Computed values

Task: estimate the rigid-ion Morse (force field) result for B1 ZnO (biaxially strained by +1.5% in the (001) plane).
Answer: average volume per atom 9.2 Å³ per atom
When unstrained ZnO (P63mc) is measured, the volume is 11.90 Å³/atom (293 K, diffraction).

Task: estimate the DFT (r2SCAN) result for YGa₅N₆ [P3̄m1].
Answer: average volume per atom 10.3 Å³ per atom

Q: What does MACE-MPA-0 (machine-learned potential) give for diamond cubic Si [Fd3̄m]?
A: The average volume per atom is 20.4 Å³ per atom.
In the lab, it shows a volume of 20.02 Å³/atom (298 K, diffraction).

Q: What does revPBE give for zinc-blende GaAs?
A: The average volume per atom is 24.5 Å³ per atom.
Measurements on it find a volume of 22.59 Å³/atom (diffraction).

Q: What does DFT-PBEsol give for GeSi₂N₄ [Cc] (biaxially strained by -0.75% in the (001) plane)?
A: The average volume per atom is 10.0 Å³ per atom.

Task: estimate the DFT-PBE result for CrMoN2 [P63/mmc] (+1.2% biaxial strain in the (0001) plane).
Answer: average volume per atom 9.3 Å³ per atom

Task: estimate the PBE+D3(BJ) result for gray antimony (Sb) (at a pressure of 4.5 GPa).
Answer: average volume per atom 27.8 Å³ per atom
When Sb (R-3m) at ambient pressure is measured, the volume is 29.99 Å³/atom (78 K, diffraction).

Q: What does PET-MAD-S 1.6 (machine-learned potential) give for HgZn₂Sn₃P₆ [P4̄m2] (biaxially strained by -1% in the (110) plane)?
A: The average volume per atom is 23.3 Å³ per atom.

Q: What does DFT-PBEsol give for GeSi₁₃ [Cm] (biaxially strained by -1.5% in the (001) plane)?
A: The average volume per atom is 19.8 Å³ per atom.

Task: estimate the PET-MAD-S 1.6 (machine-learned potential) result for Cu₂CdSnO₄ [C2/m].
Answer: average volume per atom 14.0 Å³ per atom

Task: estimate the DFT-PBEsol result for KTiPCl [R3m] (-4.5% [0001] uniaxial strain).
Answer: average volume per atom 21.4 Å³ per atom

Q: What does DFT (r2SCAN) give for Pt₂Si [I4/mmm] (biaxially strained by +0.5% in the (001) plane)?
A: The average volume per atom is 15.5 Å³ per atom.
Experimentally, unstrained Pt2Si (I4/mmm) has a volume of 15.49 Å³/atom (diffraction).

Task: estimate the DFT-PBE result for CuAlTe₂ [P3m1].
Answer: average volume per atom 28.6 Å³ per atom

Task: estimate the vdW-DF-cx result for rock-salt HfC [Fm-3m].
Answer: average volume per atom 12.3 Å³ per atom

Q: What does DFT-PBEsol give for Cd3Mg3S5Te [P3m1]?
A: The average volume per atom is 25.0 Å³ per atom.

Q: What does PBE+D3(BJ) give for MoReSe₄ [P6̄m2] (at a pressure of 6 GPa)?
A: The average volume per atom is 17.8 Å³ per atom.

Task: estimate the DFT-PBE result for zinc-blende SnGe.
Answer: average volume per atom 30.1 Å³ per atom

Q: What does DFT-PBEsol give for TiNbCo₆ [P4/mmm]?
A: The average volume per atom is 11.2 Å³ per atom.

Task: estimate the DFT-PBEsol result for C15 Laves phase TaV₂ (biaxially strained by -1.5% in the (001) plane).
Answer: average volume per atom 14.4 Å³ per atom
In experiments on unstrained TaV2 (Fd-3m), the volume is 15.29 Å³/atom (diffraction).

Q: What does DFT (LDA) give for galena (PbS)?
A: The average volume per atom is 25.2 Å³ per atom.
In the lab, it shows a volume of 26.15 Å³/atom (diffraction).

Task: estimate the SevenNet-0 (machine-learned potential) result for Zn₂As₂O₇ [C2/m] (at a pressure of 3 GPa).
Answer: average volume per atom 12.1 Å³ per atom
As measured, Zn2As2O7 (C2/c) at ambient pressure has a volume of 12.13 Å³/atom (240 K, diffraction).

Task: estimate the MACE-MPA-0 (machine-learned potential) result for Zn₃HgTe₄ [P4̄3m] (ordered, space group P4̄2m).
Answer: average volume per atom 31.5 Å³ per atom

Task: estimate the optB88-vdW result for CdZnAl₄O₈ [F4̄3m] (at a pressure of 20 GPa).
Answer: average volume per atom 9.4 Å³ per atom

Task: estimate the WC result for Sn [Pm-3m] (at 0.5 GPa).
Answer: average volume per atom 27.7 Å³ per atom
Measurements on Sn (I41/amd) at ambient pressure find a volume of 27.06 Å³/atom (298 K, diffraction).